{"compound": "Mo1 Se8 V3", "space_group": "C2/m", "system": "-2.4% biaxial strain in the (001) plane", "method": "PET-OMat-S (machine-learned potential)", "average volume per atom [Å^3/atom]": 18.8}
{"compound": "O6 Pb1 Sr1 Zr2", "space_group": "Pmm2", "system": "at 5 GPa", "method": "PBE", "average volume per atom [Å^3/atom]": 14.3}
{"compound": "O6 Si1 Sn1 Zn2", "space_group": "R3", "system": "+1% biaxial strain in the (0001) plane", "method": "PBE", "average volume per atom [Å^3/atom]": 10.8}
{"compound": "Sc2H3Br3", "space_group": "R32", "method": "vdW-DF-cx", "average volume per atom [Å^3/atom]": 16.0}
{"compound": "SiO2", "space_group": "Pccn", "system": "+3% biaxial strain in the (100) plane", "method": "Vashishta (force field)", "average volume per atom [Å^3/atom]": 14.1, "observed": "unstrained SiO2 (P3221): volume = 12.56 Å³/atom (diffraction)"}
{"compound": "Co1 Ge4 Ni1 Pd2", "space_group": "Pm", "system": "+1.5% uniaxial strain along [001]", "method": "SevenNet-0 (machine-learned potential)", "remark": "doubtful: it relaxed to a cell whose proportions differ from the given one's by over 8%", "average volume per atom [Å^3/atom]": 15.0}
{"compound": "Ni6GaSi", "space_group": "P4/mmm", "system": "-1% uniaxial strain along [110]", "method": "LDA", "average volume per atom [Å^3/atom]": 10.3}
{"compound": "C3 Mo2 W1", "space_group": "P-6m2", "method": "PBE", "average volume per atom [Å^3/atom]": 10.4}